Compound & Space group & System & Method & Computed band gap E_g [eV] & experimental value \\
\hline
VSnS4 & Imma & (110) surface, 7.4 Å film & HSEsol & 0.0 & - \\
CNNb2Ta2(11-20) surface & P3m1 & 7.8 Å film & HISS & 0.0 & - \\
RuSbAs & P21/c & - & DFT (LDA) & 0.2 & - \\
Sc3BiTe2 & I4/mmm & (110) surface, 5.8 Å film & TM & 0.0 & - \\
Ca6SeTe5 & C2/m & - & revPBE0 & 3.1 & - \\
ordered GaP0.5Sb0.5(010) surface & C2/m & 7.3 Å film & hybrid DFT (HSE06) & 0.0 & - \\
wurtsalt N2ZnZr(11-20) surface & - & 6.5 Å film & HISS & 3.7 & - \\
intermetallic Ti6Ta2Mo(0001) surface & P-3 & 11.2 Å film & DFT-PBEsol & 0.0 & - \\
Ba2AlBiO6 & Fm-3m & - & SCAN & 0.5 & - \\
beta-AlPt & - & - & sX-LDA & 0.0 & AlPt (P213): band gap 0 eV (a metal, no gap) \\
intermetallic AgGa4Al3(010) surface & C2/m & 4.3 Å film & DFT (r2SCAN) & 0.0 & - \\
BaCoTe2O8 & C2/m & (100) surface, 12.7 Å film & HISS & 2.8 & - \\